TiPd2Hg in Fm-3m (on the lattice of TiPd2Zn) was studied in PET-OMAD-S (machine-learned potential) (remark: without LO-TO splitting), where its maximum zone-center phonon frequency (no LO-TO splitting) equals 223 cm⁻¹.
Within GFN1-xTB (tight binding), orthorhombic carbon in Fmmm (remark: without LO-TO splitting) is found to have a maximum zone-center phonon frequency (no LO-TO splitting) of 1499 cm⁻¹. In experiments on C (Fmmm), the highest zone-centre phonon is 1584 cm⁻¹ (nanostructure, Raman).
Within GFN1-xTB (tight binding), hexagonal-diamond germanium in P6$_{3}$/mmc ((10$\bar{1}$0) biaxial strain, ε$_{∥}$ = +3.6%, ε$_{⊥}$ = 0) (remark: without LO-TO splitting) is found to have a maximum zone-center phonon frequency (no LO-TO splitting) of 210 cm⁻¹. Measurements on unstrained Ge (4-layer polytype, P63/mmc) find a highest zone-centre phonon of 299 cm⁻¹ (powder, Raman).
Within SevenNet-0 (machine-learned potential), cristobalite-type BPO4 in I-4 (remark: without LO-TO splitting) is found to have a maximum zone-center phonon frequency (no LO-TO splitting) of 1089 cm⁻¹.
D022-TiGa$_{3}$ in I4/mmm was studied in DFT (PBEsol) (remark: without LO-TO splitting), where its maximum zone-center phonon frequency (no LO-TO splitting) equals 273 cm⁻¹.
Within MACE-MPA-0 (machine-learned potential), tetragonal YScGaN$_{3}$ in I4mm (in the YScInN$_{3}$ lattice) (remark: without LO-TO splitting) is found to have a maximum zone-center phonon frequency (no LO-TO splitting) of 577 cm⁻¹.
HfGeO4 in Cmmm (+2% biaxial strain in the (001) plane) was studied in DFT-LDA (remark: without LO-TO splitting), where its maximum zone-center phonon frequency (no LO-TO splitting) equals 782 cm⁻¹.
A two-dimensional (2D) nanosheet of lithium bromide (under an in-plane biaxial strain of +3.2%) was studied in LAK (remark: without LO-TO splitting), where its maximum zone-center phonon frequency (no LO-TO splitting) equals 364 cm⁻¹.